First-principles data

formula  space group  system  observed  theory  volume per atom [A^3/atom]
Cl4Ti  P2/c, no. 13  -  Cl4Ti (P21/c): volume 29.62 Å³/atom (150 K, diffraction)  LDA  22.3
B2FeNi  Amm2, no. 38  -  -  GGA-PBEsol  7.8
MoWN2  P3m1  4 + 4 superlattice  -  r²SCAN  10.1
ErSc  P-6m2, no. 187  -  -  PET-OMat-S (machine-learned potential)  27.7
CoHfNi  Imma, no. 74  1 + 1 superlattice  -  GGA-PBE  13.6
ordered NbAs0.5P0.5  Pmm2, no. 25  1 + 1 superlattice  -  r²SCAN  16.9
Cd2Zn2Se2TeS  P3m1  2 + 2 superlattice  -  GGA-PBEsol  25.7
MoS4Ti  P-6m2, no. 187  -  -  rev-vdW-DF2  18.3
Ti4Ta2AlCrC4  P-3m1  2 + 2 superlattice  -  GGA-PBEsol  12.5
InZnSiN3  Cc  -  -  GGA-PBEsol  11.8
IrNiRu2  I4/mmm, no. 139  -  -  MACE-MPA-0 (machine-learned potential)  13.4
ordered Ba0.5Sr0.5TiO3  Pmma, no. 51  2 + 2 superlattice  -  LDA  12.0